DFT results

As measured, TeO3 (R-3c) has a band gap of 3.25 eV (VF3-type rhombohedral (phase I, beta-TeO3), powder). Calculations on rhombohedral TeO₃ [R-3c] with r²SCAN+D4 yield a theoretical E_gap of 2.0 eV.
With evGW0, we obtain for alpha-AlLiH₄ a theoretical E_gap of 7.9 eV.